When Hg1 S1 (phase not stated) is measured, the ionisation energy is 5.9 eV (photoelectric threshold). At the revTPSS level, the Hg1 S1(10-10) surface (P63mc, no. 186) (10.8 Å slab) shows an ionisation energy of 4.98 eV.
In experiments on unstrained SiC (4H, P63mc), a = 3.073, c = 10.115 Å. According to PBE, 4H-SiC (P63mc) (under +1.2% of biaxial strain in the (0001) plane) has a unit cell dimension a of 3.131 Å and a c-axis length of 10.13 Å.
According to PBEsol, Cs2 Li1 Na1 O4 Si1 (P1, no. 1) (remark: doubtful: it includes the strain energy of another functional's geometry) has a Cs2Li2SiO4–Cs2Na2SiO4 mixing energy (P-1 endmembers as reference) of 17.99 meV/atom.
According to PBEsol, a Pt-for-Ni substitution in Co3 Ni1 Si4 (R3, no. 146) (1-in-4 replacement) has a substitution energy of 0.62 eV.
At the LDA level, a sheet of Bi1 Sb3 Se2 Te4 shows a computed VBM–CBM gap of 0.62 eV.
At the PBE level, a neutral vacant Li site in ordered Cs0.5Li0.5Br (P4/nmm, no. 129) (relative to the pure elements, supercell of 32 atoms) shows a defect formation energy of 3.77 eV.
At the PBEsol level, V substituting for Ti in LuScTi2O7 (C2) (16.7% V) shows a computed largest eigenvalue gap in the neighborhood of the Fermi level of 2.735 eV and a computed occupied-unoccupied gap of 0.193 eV.
According to PBE, the ordered Si0.5Ge0.5(010) surface (Cm, no. 8) (H-capped slab of thickness 5.9 Å) has a computed minimum direct band gap of 1.419 eV.
At the PBEsol level, an Au-for-Pd substitution in Pd1 Pt1 Si1 (C2/m, no. 12) (1-in-8 replacement) shows a unit cell dimension a of 7.142 Å, a length of lattice vector b of 3.925 Å, a c-axis length of 7.161 Å, a ⟨d⟩ from the doped site to its 10 NNs of 2.714 Å and a ΔV/V (per-atom volumes) of 1.070 %.
At the RPBE level, Al3 As2 P1 (Cmc21, no. 36) (remark: doubtful) shows a conduction-band effective mass of 0.32 mₑ.
At the PBEsol+D3(BJ) level, Al3 As3 Ga2 In1 P3 (Cm, no. 8) shows an orientationally averaged effective hole mass (harmonic average) of 0.215 mₑ.
At the PBEsol level, the Al1 Ga2 N3(010) surface (Imm2, no. 44) (18.9 Å slab) shows an electron affinity of 3.79 eV.
According to PBE, a N-for-O substitution (next to 2 Hf) in Ba3 Hf2 O9 Sn1 (P-3m1, no. 164) (1-in-18 replacement) has a net spin magnetic moment per cell of 1 Bohr magnetons and a maximum spin magnetic moment on a single atom of 0.499 Bohr magnetons.
According to LDA, the ordered Mg0.25Cd0.25Zn0.5O(11-20) surface (P3m1, no. 156) (8.3 Å slab) has an electron affinity of 4.50 eV.
At the LDA level, the ordered Zr0.2Ti0.8N(110) surface (I4/mmm, no. 139) (4.3 Å slab) shows a WF of 3.01 eV.
When bulk GeI2 (P-3m1) is measured, the band gap is 2.59 eV (optical measurement). At the PBE level, a sheet of CdI2-type GeI2 (1 ML) shows a computed VBM–CBM gap of 2.16 eV.
According to PBEsol, the Ge3 Si1 Sn2(11-20) surface (P3m1, no. 156) (H-capped slab of thickness 4.2 Å) has an electron affinity of 3.20 eV.
At the PBE level, an In-for-Sn substitution in Pb1 S1 Se1 Sn1 (R3m, no. 160) (1-in-7 replacement) shows a unit cell dimension a of 4.273 Å, a c-axis length of 20.93 Å, a ⟨d⟩ from the doped site to its 6 NNs of 3.007 Å and a ΔV/V (per-atom volumes) of -1.472 %.
According to PBE, the (110) surface of CoPdGeSi (P4mm) (7.0 Å film) has a density of electronic states g(E) within roughly 0.2 eV on either side of the Fermi level of 0.673 states/eV per atom.
According to PBEsol, Cu1 Ga1 Se1 Te1 (Cc, no. 9) has a lowest zone-center optical phonon frequency (negative if imaginary) of 59.21 cm⁻¹.
According to SevenNet-0 (machine-learned potential), Hf1 O9 Pb3 Ti1 Zr1 (Cm, no. 8) has an average volume per atom of 14.2 Å³ per atom.
According to HSE06, the N2 O1 Si1 Ti1(010) surface (Cc, no. 9) (8.7 Å slab) has a computed minimum direct band gap of 2.971 eV.
According to MACE-MPA-0 (machine-learned potential), Ba1 O6 Pb1 Sn1 Sr1 (F-43m, no. 216) (remark: doubtful: the cell and its end members may not have kept one structure) has a Ba2SnPbO6–Sr2SnPbO6 mixing energy (Fm-3m endmembers as reference) of 2.719 meV/atom.
At the PBE level, the neutral Si self-interstitial in ordered Ge0.8Si0.2 (Imma, no. 74) (supercell of 30 atoms) shows a computed occupied-unoccupied gap of 0.000 eV.